Computed values

Task: estimate the HSE06 result for CdSiO3 (R-3).
Answer: calculated band gap 4.18 eV
In the lab, CdSiO3 (P21/c) shows a band gap of 5.1 eV (powder, 10 K, synchrotron UV-VUV luminescence excitation edge).

Q: What does r²SCAN give for TiNbB4 (P6/mmm)?
A: The magnetic moment is 0.00 μB/atom.

Q: What does PBEsol give for the TiC metal gate on 2.1 nm of HfO2 over 0.5 nm of SiO2 with 2 zirconium atom(s) in the capping plane, 3 oxygen-plane and 4 contact-plane sites vacant, and 2 nitrogen plus 1 oxygen atoms in the second plane?
A: The work of separation is 9.48 J/m².

Q: What does r²SCAN+rVV10 give for Hf2Pb (I4/mmm)?
A: The volume is 22.1 Å³/atom.

Task: estimate the r²SCAN+rVV10 result for AlTeI (R-3m).
Answer: formation energy -0.64 eV/atom

Q: What does r²SCAN give for LuNiSi3 (I4mm)?
A: The magnetic moment is 0.00 μB/atom.

Q: What does r²SCAN give for Ca2OsH6 (P-3m1)?
A: The calculated band gap is 2.34 eV.

Q: What does PBE give for the Os(0001) surface under +2% strain at 38 °C and 100 Pa?
A: The lowest exchange energy with the second layer is 0.00 eV and the barrier of OH + H is 0.86 eV.

Task: estimate the r²SCAN result for SrLuPd2Ag (Pmmn).
Answer: formation energy -0.65 eV/atom

Q: What does r²SCAN+rVV10 give for ScAs2Te2 (R-3m)?
A: The density is 5.66 g/cm³, the energy above competing phases is 87 meV/atom, the cohesive energy is 3.69 eV/atom and the states at Fermi level is 0.31 per eV per atom.

Q: What does PBE give for the Si–Si dimer with its dangling bonds capped by F (left) and H (right)?
A: The strain and crowding energy is 0.13 eV per dimer and the ionisation energy is 5.51 eV.

Q: What does r²SCAN give for ZrPtAu (Pnma)?
A: The volume is 18.1 Å³/atom.

Q: What does PBE give for the (101) surface of LaNi2As2 (P4/nmm) (no spin)?
A: The work function is 3.01 eV.

Task: estimate the PBE result for YCo2Si2 (I4/mmm).
Answer: formation energy -0.83 eV/atom

Q: What does r²SCAN+U, scaled to measurement give for orthorhombic magnesium silicon nitride?
A: The energy of Mn²⁺'s emission from r2SCAN+U is 2.20 eV.

Task: estimate the r²SCAN result for L10 FeNi.
Answer: formation energy -0.10 eV/atom